First-principles data

Calculations on NbCrFe in Cm with DFT (PBE) yield a cell parameter a of 8.499 angstrom, a b-axis lattice constant of 4.830 angstrom, a cell length c of 7.900 angstrom and a lattice angle β of the conventional cell of 90.00 degrees.
With DFT (PBEsol), we obtain for Sc2CuO3S in #187 a cell parameter a of 3.286 angstrom, a cell length c of 10.70 angstrom, a crystal density of 3.878 g/cm³ and a mean nearest-neighbor separation of 2.064 angstrom.
Calculations on ordered Zr0.75Ti0.25O2 in #25 with DFT (PBEsol) yield a cell parameter a of 3.536 angstrom, a b-axis lattice constant of 7.080 angstrom, a cell length c of 5.181 angstrom, a crystal density of 5.755 g/cm³ and a mean nearest-neighbor separation of 2.002 angstrom.
Calculations on Sc3InAl2N6 in #8 (under biaxial strain of +1.5% in the (001) plane) with DFT (PBEsol) yield a cell parameter a of 16.19 angstrom, a b-axis lattice constant of 3.147 angstrom, a cell length c of 5.368 angstrom, a crystal density of 5.009 g/cm³, a mean nearest-neighbor separation of 2.156 angstrom and a minimum first-shell distance around In of 2.228 angstrom.
Calculations on LiInTe2 in #166 with DFT (PBEsol) yield a cell parameter a of 4.179 angstrom, a cell length c of 20.82 angstrom, a crystal density of 5.962 g/cm³ and a mean nearest-neighbor separation of 2.971 angstrom. Measurements on LiInTe2 (tetragonal, I-42d) find a density of 4.87 g/cm³.
Calculations on TaNbAl6 in C2/m (C2/m order with 50% unlike pairs) with DFT (PBEsol) yield a cell parameter a of 9.349 angstrom, a b-axis lattice constant of 3.821 angstrom, a cell length c of 7.651 angstrom, a crystal density of 5.803 g/cm³ and a mean nearest-neighbor separation of 2.702 angstrom.
Calculations on AgInTe2 in #115 (pressurized to 0.5 GPa) with DFT (PBE) yield a cell parameter a of 4.572 angstrom, a cell length c of 6.560 angstrom, a crystal density of 5.787 g/cm³, a mean nearest-neighbor separation of 2.797 angstrom, a minimum first-shell distance around In of 2.848 angstrom and a distance from indium to the furthest atom in its first coordination sphere of 2.848 angstrom. As measured, AgInTe2 (chalcopyrite, I-42d) at ambient pressure has a density of 6.12 g/cm³ (X-ray).
With DFT (r2SCAN), we obtain for TiCu3O4 in #10 (pressurized to 4.5 GPa) a cell parameter a of 5.326 angstrom, a b-axis lattice constant of 2.932 angstrom, a cell length c of 5.994 angstrom, a crystal density of 5.653 g/cm³, a mean nearest-neighbor separation of 1.857 angstrom and a minimum first-shell distance around O of 1.788 angstrom.
With DFT (PBE), we obtain for WRuO4 in #65 (under biaxial strain of -2.4% in the (001) plane) a cell parameter a of 6.654 angstrom, a b-axis lattice constant of 6.743 angstrom, a cell length c of 2.924 angstrom, a crystal density of 8.834 g/cm³, a mean nearest-neighbor separation of 1.961 angstrom and a minimum first-shell distance around Ru of 2.001 angstrom.
With DFT (r2SCAN), we obtain for dhcp Al a cell parameter a of 2.826 angstrom, a cell length c of 9.205 angstrom, a crystal density of 2.815 g/cm³, a mean nearest-neighbor separation of 2.821 angstrom, a minimum first-shell distance around Al of 2.821 angstrom and a distance from aluminum to the furthest atom in its first coordination sphere of 2.826 angstrom. Experiment gives Al (fcc, Fm-3m) a density of 2.7 g/cm³.
Calculations on Ti3MoN2 in #44 (+3% uniaxial deformation along [001]) with DFT (r2SCAN) yield a cell parameter a of 4.119 angstrom, a b-axis lattice constant of 4.176 angstrom, a cell length c of 8.853 angstrom, a crystal density of 5.835 g/cm³, a mean nearest-neighbor separation of 2.050 angstrom and a minimum first-shell distance around N of 2.013 angstrom.
Calculations on Sn2AsBr in #38 (pressurized to 2 GPa) with rVV10 yield a cell parameter a of 4.253 angstrom, a b-axis lattice constant of 4.349 angstrom, a cell length c of 11.91 angstrom, a crystal density of 5.914 g/cm³, a mean nearest-neighbor separation of 2.855 angstrom and a minimum first-shell distance around Sn of 2.654 angstrom.
Calculations on ThSb2 in P4/nmm with DFT (PBEsol) yield a cell parameter a of 4.366 angstrom, a cell length c of 8.999 angstrom, a crystal density of 9.208 g/cm³, a mean nearest-neighbor separation of 3.150 angstrom, a minimum first-shell distance around Sb of 3.087 angstrom and a distance from antimony to the furthest atom in its first coordination sphere of 3.317 angstrom. When it is measured, a = 4.344, c = 9.154 Å (tetragonal).
Calculations on Cs2TlNiF6 in Fm-3m (at 15 GPa) with DFT (LDA) yield a cell parameter a of 8.259 angstrom, a crystal density of 7.580 g/cm³, a mean nearest-neighbor separation of 2.113 angstrom, a minimum first-shell distance around Ni of 1.857 angstrom, a distance from nickel to the furthest atom in its first coordination sphere of 1.857 angstrom and a volume change of -14.65 %.
Calculations on MnSeO4 in Pnma with rev-vdW-DF2 (remark: not the ground state) yield a cell parameter a of 9.349 angstrom, a b-axis lattice constant of 6.881 angstrom, a cell length c of 5.000 angstrom, a crystal density of 4.087 g/cm³, a mean nearest-neighbor separation of 1.747 angstrom and a minimum pair distance r_min around Mn sites of 2.049 angstrom. When MnSeO4 (Pnma) is measured, a = 9.219, b = 7.027, c = 4.96 Å (diffraction, on the paper's own axes) and the density is 4.157 g/cm³ (β, ZnSO4 type, X-ray density).
Calculations on Ag3Cu2NiSn2 in #25 (under biaxial strain of -1.5% in the (001) plane) with DFT (r2SCAN) yield a cell parameter a of 4.434 angstrom, a b-axis lattice constant of 5.622 angstrom, a cell length c of 5.176 angstrom, a crystal density of 9.610 g/cm³, a mean nearest-neighbor separation of 2.695 angstrom and a strain perpendicular to the (001) plane of 2.272 %.